Simulation summary

| compound | symmetry | method | result | observed |
|---|---|---|---|---|
| Sr2FeN2 | C2/m | r²SCAN with spin–orbit coupling | magnetic anisotropy constant 0.31 MJ/m³; magnetic anisotropy energy 0.18 meV per magnetic atom | - |
| CoZn2Si | P63/mmc | DFT (r2SCAN) | mean interband ε2 from 800 to 2500 nm 14 | - |
| Mn2CoB2 | No. 127 | DFT (r2SCAN) | states at the Fermi level per eV per atom of its element (Mn 3d) 0.43; states at the Fermi level per eV per atom of its element (Co 3d) 0.28; states at the Fermi level per eV per atom of its element (B 2p) 0.20 | - |
| RbMgAuSe2 | No. 67 | r²SCAN with spin–orbit coupling | valence spin splitting 0.00 meV; valence spin splitting coefficient α 0.00 eV Å; conduction spin splitting 0.00 meV; conduction spin splitting coefficient α 0.00 eV Å | - |
| Zr2TaCu6 | No. 191 | DFT (r2SCAN) | plasma frequency 4.71 eV; rms Fermi velocity 5.36 ×10⁵ m/s; resistivity times mean free path 12.6 ×10⁻¹⁶ Ω m²; lowest plasma frequency 3.92 eV; highest plasma frequency 5.98 eV; resistivity times mean free path along best axis 8.27 ×10⁻¹⁶ Ω m² | - |
| C8H12I2Se | No. 15 | r²SCAN+rVV10 | volume 11.4 Å³ per atom | volume 11.67 Å³/atom (143 K, diffraction) |
| rubidium cobalt trifluoride | No. 63 | r²SCAN+U | energy above hull 9 meV/atom; density 4.58 g/cm³ | RbCoF3 (perovskite (cubic), Pm-3m): density 4.757 g/cm³ (295 K, X-ray) |
| Ba2MgPt3Sb4 | P-4m2 | r²SCAN+rVV10 | unscreened plasma energy of free electrons 3.69 eV; least unscreened plasma energy over polarisations 2.40 eV; lowest plasmon 12.59 eV; sunlight absorbed by an opaque piece 50 %; daylight through a 10 nm film 39 %; width of hyperbolic range 0.00 eV | - |
| YRh4Ga3 | No. 166 | DFT (r2SCAN) | colour CIELAB (L*) 77; colour CIELAB (a*) -1; colour CIELAB (b*) 6; colour CIELAB (C*) 6 | - |
| SrScOsO6 | No. 149 | hybrid DFT (HSE06) | calculated band gap 1.25 eV | - |
| CuPt-ordered In2AsP | R3m | r²SCAN+rVV10 | shear modulus 31.1 GPa; Young's modulus 80.5 GPa; Poisson ratio 0.29; density 5.20 g/cm³; hydrostatic bulk modulus 65.1 GPa; universal anisotropy index 0.70 | - |
| AgAu6Sn | No. 38 | DFT (r2SCAN) | field gradient Vzz (Ag) 1.84 ×10²¹ V/m²; field gradient's asymmetry (Ag) 0.92; field gradient Vzz (Sn) 1.61 ×10²¹ V/m²; field gradient's asymmetry (Sn) 0.27 | - |